* MgCd5Te6 (space group P2), Bi substituting for Cd (site 3 of 3), 1 in 10: r2SCAN cell length a 6.666 Å, unit-cell edge length b 6.658 Å, lattice constant c 10.30 Å, average bond length at the dopant site (4 nearest neighbors) 3.079 Å, ΔV/V (per-atom volumes) 2.778 %
* CrCo3 (space group Pm-3m), Mn-for-Cr substitution (Mn_Cr), substitution level 1/8: PBEsol cell length a 3.443 Å, average bond length at the dopant site (12 nearest neighbors) 2.443 Å, ΔV/V (per-atom volumes) -0.148 %
* Ta2O5 (space group Cmmm), In-for-Ta substitution (In_Ta), substitution level 1/12: r2SCAN cell length a 3.859 Å, unit-cell edge length b 13.12 Å, lattice constant c 3.884 Å, average bond length at the dopant site (6 nearest neighbors) 2.129 Å, ΔV/V (per-atom volumes) 1.838 %
* GeSb4STe6 (space group P-3m1), Hg-for-Sb substitution (Hg_Sb) (next to 6 Te), substitution level 1/16: r2SCAN+rVV10 cell length a 4.195 Å, lattice constant c 23.70 Å, average bond length at the dopant site (6 nearest neighbors) 3.084 Å, ΔV/V (per-atom volumes) -1.135 %
* MgGeN2 (space group I-42d): r2SCAN cell length a 4.681 Å, lattice constant c 8.559 Å
* WTiSi2C4 (space group P3m1), Sn substituting for Si (site 2 of 2), 25% Sn: r2SCAN cell length a 3.223 Å, lattice constant c 10.98 Å, average bond length at the dopant site (4 nearest neighbors) 2.137 Å, ΔV/V (per-atom volumes) 5.804 %
* ordered Ba0.8Sr0.2Te (space group Fmmm), P-for-Te substitution (P_Te) (next to 5 Ba and 1 Sr), substitution level 1/15: r2SCAN cell length a 6.974 Å, unit-cell edge length b 6.966 Å, lattice constant c 34.84 Å, average bond length at the dopant site (6 nearest neighbors) 3.392 Å, ΔV/V (per-atom volumes) -1.291 %
* CuBS2 (space group I-42d): r2SCAN cell length a 4.988 Å, lattice constant c 9.034 Å, volumetric mass density 4.092 g/cm^3, avg. NN distance rNN 2.026 Å, average distance from Cu to its 4 nearest neighbors 2.262 Å [experiment: a = 5.044, c = 8.947 Å (powder X-ray diffraction)]